Task: estimate the GGA-PBEsol result for AgRu2W in Fm-3m, #225.
Answer: ΔEf 0.4 eV atom⁻¹

Task: estimate the GGA-PBEsol result for AlNiRuNb in P4mm, #99.
Answer: ΔEf -0.4 eV atom⁻¹

Task: estimate the LDA result for Al2CuNi in P4/mmm, #123.
Answer: ΔEf -0.5 eV atom⁻¹

Q: What does r2SCAN+rVV10 give for B2NP in Amm2?
A: The ΔEf is -0.4 eV atom⁻¹.

Q: What does LAK give for NaNCO in R3m, #160?
A: The ΔEf is -1.1 eV atom⁻¹.
Experimentally, it has a formation enthalpy of -405 kJ/mol (298.15 K, critically evaluated thermochemical data).

Task: estimate the GGA-PBE result for Ti2CS in P63/mmc (remark: doubtful: it includes the strain energy of another functional's geometry).
Answer: ΔEf -1.3 eV atom⁻¹

Task: estimate the TPSS result for Al2InAsSb2 in I-4m2, #119 (remark: doubtful: it includes the strain energy of another functional's geometry).
Answer: ΔEf -0.2 eV atom⁻¹

Task: estimate the r²SCAN result for zinc telluride in R3m, #160.
Answer: ΔEf -0.6 eV atom⁻¹
Experimentally, ZnTe (F-43m) has a formation enthalpy of -120 kJ/mol, or -0.61 eV/atom (298 K, thermochemical tables).

Task: estimate the GGA-PBEsol result for ZrTi3N4 in Cmmm.
Answer: ΔEf -1.9 eV atom⁻¹

Q: What does LDA give for Ga4P3As in R3m?
A: The ΔEf is -0.4 eV atom⁻¹.

Task: estimate the GGA-PBE result for AlRuTi2 in Fm-3m, #225 (remark: doubtful: it includes the strain energy of another functional's geometry).
Answer: ΔEf -0.4 eV atom⁻¹

Task: estimate the PBEsol+D3 result for ZnGeN2 in R-3m.
Answer: ΔEf 0.0 eV atom⁻¹

Task: estimate the r²SCAN result for delafossite CuYO2 in R-3m, #166 (remark: doubtful: it includes the strain energy of another functional's geometry).
Answer: ΔEf -2.6 eV atom⁻¹

Q: What does r²SCAN give for HfNbN2 in P-6m2?
A: The ΔEf is -1.5 eV atom⁻¹.

Q: What does GGA-PBEsol give for NaKTe in P4/nmm, #129?
A: The ΔEf is -1.0 eV atom⁻¹.

Q: What does GGA-PBEsol give for ZrTa2C3 in I4/mmm, #139?
A: The ΔEf is -0.8 eV atom⁻¹.